crystal & space group & case & theory & remark & atomic volume [Å³ per atom] & measured \\
\hline
Ni7 Pd1 & P2/m & biaxially strained by +3% in the (001) plane & MACE-MPA-0 (machine-learned potential) & - & 12.0 & - \\
Al2 Co4 Nb1 Ti1 & Pmm2 & +2% [001] uniaxial strain & GGA-PBEsol & - & 12.6 & - \\
ordered In0.5Sc0.5N & R3m & - & rev-vdW-DF2 & - & 15.3 & - \\
La5In3 & P63/mcm & - & PBE+D3(BJ) & doubtful: it relaxed to a cell whose proportions differ from the given one's by over 8% & 32.7 & - \\
delta-MoN & P63mc & - & PET-MAD-S 1.6 (machine-learned potential) & - & 10.1 & volume = 10.01 Å³/atom (diffraction) \\
ordered MgZr0.5Ti0.5O3 & P4/mmm & - & rigid-ion Morse (force field) & - & 12.5 & - \\
ordered Cd0.5Hg0.5Se0.5Te0.5 & I-4m2 & - & GGA-PBE & - & 33.5 & - \\
Al1 O4 Ta1 & C2/m & - & CHGNet 0.3.0 (machine-learned potential) & - & 12.1 & volume = 11.73 Å³/atom (diffraction) \\
Cs2CuF6 & Fm-3m & - & PW91 & - & 20.1 & volume = 19.41 Å³/atom (diffraction) \\
Cl6 Eu2 Sr1 & P42/mnm & - & PBE+U & - & 34.2 & - \\
cubic BaPtAs & - & - & PET-OMAD-S (machine-learned potential) & - & 25.2 & - \\
In4AlP5 & I-4 & - & GGA-PBE & - & 25.2 & - \\